HgZn(AsO4)(OH) (Pnma): theory against experiment

Volume: calculated: r2SCAN+rVV10 11.41 Å³/atom; r2SCAN meta-GGA 11.65 Å³/atom | measured: 11.56 Å³/atom (295 K, diffraction)